DFT results

With HSE06, we obtain for a sheet of Ge₂Si₁₀H₃ (Br-terminated in place of the outermost H) a theoretical band gap E_g of 1.14 eV. With HSE06, we obtain for Zr2AuGe2 [P4/mbm] a theoretical band gap E_g of 0.00 eV. With HSE06, we obtain for a tetragonal Cr₄Ru(100) slab [I4/m] (d_slab = 12.8 Å) a theoretical band gap E_g of 0.00 eV. With r²SCAN, we obtain for orthorhombic TiTaMo₂ [Cmcm] a theoretical band gap E_g of 0.00 eV. Calculations on the (100) surface of Ca2Ir2Al3 [C2/m] (9.4 Å film) with r2SCAN+rVV10 yield a theoretical band gap E_g of 0.00 eV. Calculations on the (10-10) surface of Rb2AgCoCl6 [P-3m1] (17.8 Å film) with HSE06 yield a theoretical band gap E_g of 2.69 eV. With r2SCAN+rVV10, we obtain for a tetragonal Zr₄NiBi₂(101) slab [I4/mcm] (d_slab = 4.6 Å) a theoretical band gap E_g of 0.00 eV. Calculations on monoclinic Rb₄Mg₂IClBr₆ [C2/m] with EV93 yield a theoretical band gap E_g of 3.80 eV. Calculations on tetragonal Sm₂Fe₂O₃Se₂ [I4/mmm] with PBEsol yield a theoretical band gap E_g of 0.00 eV. Calculations on a (100) film of SrRhZn (roughly 9 angstroms thick, using the ordered phase's crystallographic axes) with HSE12s yield a theoretical band gap E_g of 0.00 eV. With r²SCAN, we obtain for Pt4MgGa5 [Cm] a theoretical band gap E_g of 0.00 eV. With HSE12s, we obtain for tetragonal Ca₂Ir₂In [P4/mbm] a theoretical band gap E_g of 0.00 eV. Calculations on a trigonal InGaAlAs₃(112̄0) slab [P3m1] (d_slab = 10.3 Å) with MGGAC yield a theoretical band gap E_g of 1.50 eV. Calculations on a tetragonal Ca₂YZn₃(110) slab [P4/mmm] (d_slab = 7.6 Å) with HSE06 yield a theoretical band gap E_g of 0.00 eV. With HSE06@PBE, we obtain for a sheet of 4H-gallium selenide (3 monolayers) a theoretical band gap E_g of 2.12 eV. In experiments on GaSe (P63mc), the band gap is 2.3 eV (film, 3 layers, 77 K, scanning tunnelling spectroscopy). Calculations on Y3AgZn2 [P4/mmm] with PBEsol yield a theoretical band gap E_g of 0.00 eV. Calculations on tetragonal AgPd₅Cd₂ [I4/mmm] with OFR2 yield a theoretical band gap E_g of 0.00 eV. Calculations on monoclinic Cd₂SnGeAs₄ [C2] with PBEsol yield a theoretical band gap E_g of 0.00 eV. With HSE06, we obtain for orthorhombic MgOsO₄ [Cmmm] a theoretical band gap E_g of 1.72 eV. With mBEEF, we obtain for Ca4ZrPd5 [P4/mmm] a theoretical band gap E_g of 0.00 eV. Calculations on orthorhombic Rb₂CuAuO₄ [Amm2] with SCAN0 yield a theoretical band gap E_g of 3.42 eV. With PBEsol, we obtain for orthorhombic Mn₃FeCo₄ [Pmm2] a theoretical band gap E_g of 0.00 eV. Calculations on tetragonal Ti₄CoGe₃ [I4/mcm] with HISS yield a theoretical band gap E_g of 0.00 eV. Calculations on a hexagonal CePtIn(101̄0) slab [P6̄2m] (d_slab = 6.5 Å) with HSE06 yield a theoretical band gap E_g of 0.00 eV. Measurements on bulk CePtIn (P-62m) find a band gap of 0 eV (a metal, no gap).